Simulation summary

Within DFT (LDA), NiCuAl3 (P3m1) is found to have a cell volume per atom of 13.6 Å^3/atom.
antifluorite lithium telluride (Fm3̄m, No. 225) (+1.2% [111] uniaxial strain) was studied in DFT-PBE, where its cell volume per atom equals 23.3 Å^3/atom. When unstrained Li2Te (Fm-3m) is measured, the volume is 22.93 Å³/atom (diffraction).
Within DFT (r2SCAN), AlTi₃B (Pm3̄m, No. 221) is found to have a cell volume per atom of 15.4 Å^3/atom.
Within MACE-MPA-0 (machine-learned potential), α-lanthanum dicarbide (-1% [110] uniaxial strain) is found to have a cell volume per atom of 17.1 Å^3/atom. Experiment gives unstrained LaC2 (I4/mmm) a volume of 16.95 Å³/atom (diffraction).
Within DFT-PBEsol, 2H-silver gallium oxide (P6₃/mmc, No. 194) is found to have a cell volume per atom of 11.9 Å^3/atom. In the lab, AgGaO2 (Pna21) shows a volume of 13.59 Å³/atom (293 K, diffraction).
AlB2-type magnesium diboride (P6/mmm, No. 191) was studied in DFT-PBEsol, where its cell volume per atom equals 9.5 Å^3/atom. When it is measured, the volume is 9.68 Å³/atom (diffraction).
TaB (Cmcm) was studied in DFT-PBEsol, where its cell volume per atom equals 11.1 Å^3/atom. Experiment gives TaB (Cmcm) a volume of 11.21 Å³/atom (diffraction).
AlSrGeH (P3m1, No. 156) was studied in DFT-PBE, where its cell volume per atom equals 19.8 Å^3/atom.
ordered Ga₀.₅Al₀.₅Sb (P4̄m2, No. 115) was studied in PET-OMat-S (machine-learned potential), where its cell volume per atom equals 30.1 Å^3/atom.
Within DFT (LDA), B2 InRh is found to have a cell volume per atom of 15.9 Å^3/atom. When it is measured, the volume is 16.32 Å³/atom (diffraction).
γ-CuBr (F-43m) (at 0.5 GPa) was studied in DFT (r2SCAN), where its cell volume per atom equals 22.7 Å^3/atom. In the lab, CuBr (F-43m) at ambient pressure shows a volume of 23.03 Å³/atom (diffraction).
Within SCAN, InBNSb (R3m) is found to have a cell volume per atom of 17.3 Å^3/atom.
Within DFT-PBEsol, hcp magnesium (P6₃/mmc, No. 194) (2 GPa) is found to have a cell volume per atom of 21.4 Å^3/atom. In experiments on Mg (P63/mmc) at ambient pressure, the volume is 23.24 Å³/atom (diffraction).
Within bond-order (force field), ordered Zn₀.₅Cd₀.₅Te (P4̄m2, No. 115) is found to have a cell volume per atom of 30.6 Å^3/atom.
Within PET-OMat-S+D3(BJ) (machine-learned potential), Al₂InSbAs₂ (I4̄m2, No. 119) is found to have a cell volume per atom of 26.7 Å^3/atom.
Within DFT-PBEsol, calcium metatantalate (CaTa₂O₆) (P3̄1m, No. 162) is found to have a cell volume per atom of 13.2 Å^3/atom. In experiments on CaTa2O6 (Pnma), the volume is 12.41 Å³/atom (diffraction).
Within DFT-PBEsol, fluorite-type vanadium dihydride is found to have a cell volume per atom of 6.0 Å^3/atom. Experiment gives it a volume of 6.49 Å³/atom (diffraction).
otavite (cadmium carbonate) was studied in DFT-PBE, where its cell volume per atom equals 12.0 Å^3/atom. When it is measured, the volume is 11.39 Å³/atom (diffraction).
SnSr₂ (Pnma, No. 62) was studied in DFT-PBEsol, where its cell volume per atom equals 36.6 Å^3/atom. In experiments on SnSr2 (Pnma), the volume is 37.95 Å³/atom (diffraction).
Within DFT-PBEsol, L11 CuPt (+4.5% [0001] uniaxial strain) is found to have a cell volume per atom of 13.7 Å^3/atom.
Within PBE+D3, lithium oxide (Li₂O) (Fm3̄m, No. 225) (under biaxial strain of +2.4% in the (111) plane) is found to have a cell volume per atom of 8.1 Å^3/atom. As measured, unstrained Li2O (Fm-3m) has a volume of 8.19 Å³/atom (diffraction).
Within DFT-PBE, TaSiC₂ (P4̄m2, No. 115) is found to have a cell volume per atom of 12.5 Å^3/atom.
Within DFT-PBEsol, hexagonal lithium peroxide (under biaxial strain of -1.5% in the (112̄0) plane) is found to have a cell volume per atom of 7.8 Å^3/atom. As measured, unstrained LiO (P63/mmc) has a volume of 8.37 Å³/atom (diffraction).
Mo₃Nb₂ (R3̄m, No. 166) was studied in DFT (r2SCAN), where its cell volume per atom equals 16.5 Å^3/atom.
lithium (Li) (Im3̄m, No. 229) was studied in DFT-PBEsol, where its cell volume per atom equals 20.1 Å^3/atom. In the lab, it shows a volume of 21.61 Å³/atom (293 K, diffraction).
AlAgTi (I4mm, No. 107) was studied in DFT-PBEsol, where its cell volume per atom equals 15.9 Å^3/atom.
Within PET-OMAD-S (machine-learned potential), wurtzite AlN (P63mc) (at 4.5 GPa) is found to have a cell volume per atom of 10.2 Å^3/atom. In the lab, AlN (P63mc) at ambient pressure shows a volume of 10.43 Å³/atom (diffraction).
gallium antimonide (GaSb) was studied in DFT (LDA), where its cell volume per atom equals 27.6 Å^3/atom.
Within DFT-PBEsol, CuScAs₂ (P4/nmm, No. 129) is found to have a cell volume per atom of 16.4 Å^3/atom.
rhombohedral germanium telluride (under biaxial strain of +1% in the (112̄0) plane) was studied in CHGNet 0.3.0 (machine-learned potential), where its cell volume per atom equals 27.3 Å^3/atom. As measured, unstrained GeTe (Fm-3m) has a volume of 26.81 Å³/atom (diffraction).
ordered AlP₀.₂₅Sb₀.₇₅ (R3m, No. 160) was studied in DFT (r2SCAN), where its cell volume per atom equals 27.1 Å^3/atom.
Within DFT-PBE, rock-salt cadmium oxide is found to have a cell volume per atom of 13.5 Å^3/atom. Experimentally, it has a volume of 12.94 Å³/atom (diffraction).